DFT results

NbCs<sub>2</sub>OF<sub>5</sub> (space group #107) / HSE06 / calculated min. direct gap: 6.388 eV
strontium oxide (space group #194), started as P63/mmc / rigid-ion Morse (force field) / mean atomic volume: 21.0 Å^3/atom [measured: SrO (Fm-3m): volume = 17.18 Å³/atom (diffraction)]